C12H16AuS8 (P1): theory against experiment

Volume. Calculations give 11.78 Å³/atom with r2SCAN+rVV10. Measurements give 12.58 Å³/atom (293 K, diffraction).